1. monoclinic Br$_8$Fe$_2$NaTl (C2/m, #12): r²SCAN+U+rVV10 volume per atom 33.3 A^3/atom
2. CaYPd8B2 (P6/mmm): DFT-r2SCAN first-neighbor distance r(Pd–B) 2.15 Å, d$_{NN}$(Pd–Pd) 2.70 Å, first-neighbor distance r(Ca–Pd) 3.08 Å, first-neighbor distance r(Y–Pd) 3.12 Å
3. Hf12ZrN7 (R-3): DFT-r2SCAN ρ × λ (worst axis) 28.1 ×10⁻¹⁶ Ω m²
4. Cu6TiTaS8 (P-4m2): DFT-r2SCAN stiffness matrix element C$_{11}$ 69.5 GPa, stiffness matrix element C$_{12}$ 35.6 GPa, stiffness matrix element C$_{13}$ 15.6 GPa, stiffness matrix element C$_{33}$ 91.8 GPa, stiffness matrix element C$_{44}$ 18.1 GPa, stiffness matrix element C$_{66}$ 37.3 GPa
5. BaSi2 (P4332): DFT-r2SCAN shear modulus 38.4 GPa, Young's modulus E 94.0 GPa, Poisson ratio 0.23, calculated density 4.20 g/cm^3, incompressibility K 57.0 GPa, A$_U$ 0.36; vs measured: BaSi2 (Pnma): bulk modulus = 27.94 GPa (powder, high-pressure X-ray diffraction); BaSi2 (orthorhombic BaSi2 type, Pnma): density = 3.54 g/cm³
6. tetragonal PbTh (I4$_1$/amd, #141): DFT-r2SCAN CIE L* 81, redness (a*) 0.00, b* value 0.00, chroma (C*$_{ab}$) 0.00
7. tetragonal LaRhTi (P4/nmm, #129): DFT-r2SCAN mean La Bader volume 25.3 Å3, mean Ti Bader volume 11.7 Å3, mean Rh Bader volume 29.4 Å3
8. triclinic C$_{22}$H$_{16}$N$_2$O$_8$ (P-1, #2): r²SCAN+rVV10 shifted to the HSE06 gap refractive index at 589 nm in a direction 30° from the a axis 1.52, principal refractive index at 589 nm (49° from b) 1.99, RI at 589 nm (18° from the c axis) 2.33